Computed values

crystal & symmetry & system & method & calculated bandgap [eV] & measured \\
\hline
CaNiSi2 & Cmcm & - & HISS & 0.00 & - \\
LaPtSiGe & Amm2 & - & HSE06 & 0.00 & - \\
ruthenium monoboride (RuB) & - & (10-10)-cut slab, around 12 angstroms thick, outermost boron swapped out for phosphorus & HSE06 & 0.00 & - \\
VWSi4 & P4/mmm & - & HSE06 & 0.00 & - \\
LaBiO2Se & P21/m & - & HSE06 & 3.14 & - \\
Cd3Zn2S2Te3 & R3m & (11-20) surface plane, film thickness 8.5 Å & GAM & 1.61 & - \\
Ta6Nb & C2/m & (100) surface, 10.3 Å film & HSE03 & 0.00 & - \\
TiBi2 & I4/mcm & (101) surface plane, film thickness 8.9 Å & HSE06 & 0.00 & - \\
Al2Mo3W2 & R-3m & - & HSEsol & 0.00 & - \\
Rh2CoAl3 & P4/mmm & (101) surface, 11.1 Å film & HISS & 0.00 & - \\
zircon scandium vanadate & - & (110) surface plane, film thickness 7.2 Å & HSE06 & 4.03 & bulk ScVO4 (I41/amd): optical gap 3.49 eV (77 K, lowest band of the luminescence excitation spectrum) \\
CaPdBi & - & (110)-cut slab, around 7 angstroms thick, outermost calcium swapped out for strontium & HSE06 & 0.00 & - \\
Y4RhNi & C2/c & (001) surface plane, film thickness 7.6 Å & HSE06 & 0.00 & - \\
Ti2IrGe2 & P4/mnc & (100) surface plane, film thickness 12.8 Å & r2SCAN+SOC & 0.00 & - \\
niobium(III) oxide (Nb2O3) & R-3 & (10-11) surface plane, film thickness 12.5 Å & HSE06 & 1.09 & - \\
Y2Zr2N3 & C2/m & (001) surface, 11.1 Å film & HSE06 & 0.00 & - \\
Nb2WSe6 & C2/m & - & N12 & 0.00 & - \\
CdPb3S4 & Pm-3m & - & HSE06 & 0.00 & - \\
Cd5S2Se3 & C2 & (100) surface plane, film thickness 9.5 Å & HSE06 & 1.84 & - \\
Mg2Cd2Zn4Te3Se5 & Pm & - & SOGGA & 0.41 & - \\
ZnGaNO & Pmc21 & (010) surface, 11.2 Å film & HSE06 & 2.36 & - \\
SbSe2 & C2/m & sheet, 4 layers & HSE12s & 1.30 & - \\
LaRu2Sb2 & - & (101)-cut slab, film thickness ~8 Å, plane indexed on the ordered lattice & HSE06 & 0.00 & - \\
ZrAuGa & F-43m & - & HSE06 & 0.91 & - \\
WSnS3Te & Imm2 & (110) surface, 10.5 Å film & r2SCAN+rVV10 & 0.00 & - \\
Cd3Hg2SeTe4 & R3m & (11-20) surface, 6.8 Å film & PBEsol & 1.15 & - \\
HfO2 & Pca21 & (110) surface, 7.2 Å film & HLE16 & 4.21 & bulk HfO2 (monoclinic, P21/c): band gap 5.7 eV \\
TaRh2 & Pnma & (001) surface plane, film thickness 4.1 Å & r2SCAN+SOC & 0.00 & - \\
corundum-type vanadium(III) oxide & - & (10-11) surface plane, film thickness 6.0 Å & HSE12 & 1.72 & bulk V2O3 (monoclinic, antiferromagnetic insulator, C2/c): band gap 0.75 eV (single crystal, optical conductivity) \\
Zr8Au & I4/mmm & (001) surface plane, film thickness 8.4 Å & mBEEF & 0.00 & - \\
CaPdPtGe2 & I-4m2 & (100) surface plane, film thickness 6.4 Å & MGGAC & 0.00 & - \\
antifluorite magnesium silicide & - & (111) surface plane, film thickness 14.6 Å & HSE06@PBE & 0.89 & bulk Mg2Si (Fm-3m): band gap 0.8 eV (approximate value) \\